DFT results

| Compound | Symmetry | Case | Theory | Calculated direct gap E_g,dir [eV] | lab value |
|---|---|---|---|---|---|
| Y3Si6N11 | P4bm, tetragonal | - | DFT-PBE | 3.084 | - |
| Ba2ZrTiO6 | P4/mmm, tetragonal | under biaxial strain of +2% in the (001) plane | DFT-PBE | 2.230 | - |
| Hf3ZrO8 | P1 | -0.75% biaxial strain in the (001) plane | DFT (r2SCAN) | 4.905 | - |
| MgGeN2 (magnesium germanium nitride) | P3m1, trigonal | - | HSEsol | 1.225 | MgGeN2 (Pna21): band gap = 4.28 eV (film, optical transmittance) |